Computed values

With HSE06, we obtain for LiY7Ir16O48 (lithium yttrium iridium oxide) [P31m] a calculated band-gap energy of 0.8 eV. Calculations on MgScO(BO3) [Pnma] with HSE06 yield a calculated band-gap energy of 6.4 eV. Calculations on Er3Au3Sb4 (erbium gold antimonide) [I-43d] with HSE06 (remark: 4f levels left out) yield a calculated band-gap energy of 1.0 eV. Calculations on BiCrO3 (bismuth chromium oxide) [R3c] with HSE06 yield a calculated band-gap energy of 3.4 eV. Measurements on BiCrO3 (monoclinic distorted perovskite, C2/c) find a band gap of 1.4 eV (powder, soft X-ray emission and absorption).